As measured, LaSn3 (Pm-3m) has a formation enthalpy of -60.6 kcal/mol (AuCu3 type).
Q: What does PET-OMat-S (machine-learned potential) give for L12 LaSn3 [Pm-3m]?
A: The E_f is -0.58 eV atom⁻¹.

Task: estimate the GGA-PBEsol result for the (001) facet of HoN [#225] (thickness t = 4.8 Å).
Answer: surface energy σ 1.08 J/m²

Task: estimate the GGA-PBEsol result for the (010) facet of NiPdSi [#38] (thickness t = 22.5 Å).
Answer: average distance from each atom to its closest neighbor 2.328 Å, z_max − z_min of the slab's atomic positions 20.47 Å and shortest interatomic distance 2.231 Å

Task: estimate the r²SCAN result for the (10-10) facet of LiAgCl2 [#166] (thickness t = 6.4 Å).
Answer: surface energy σ 0.34 J/m²

Task: estimate the GGA-PBE result for neutral interstitial gallium in ordered In0.5Ga0.25Al0.25As [#111] (32-atom supercell).
Answer: maximum host-atom displacement 0.107 Å

Q: What does GGA-PBE give for the (010) facet of RuTiO4 [#65] (thickness t = 6.7 Å)?
A: The average distance from each atom to its closest neighbor is 1.890 Å, the z_max − z_min of the slab's atomic positions is 6.062 Å and the shortest interatomic distance is 1.824 Å.

Q: What does r²SCAN give for a neutral Ge-on-Si antisite (site 2 of 4) in Ge2Si [P3m1] (36-atom cell, Si-rich) (remark: doubtful: it includes the strain energy of another functional's geometry)?
A: The ΔE_f is -0.05 eV.

Experiment gives SnPd2Li (Fm-3m) a = 6.264 Å (diffraction).
Q: What does r²SCAN give for SnPd2Li [#225]?
A: The cell parameter a is 6.294 Å.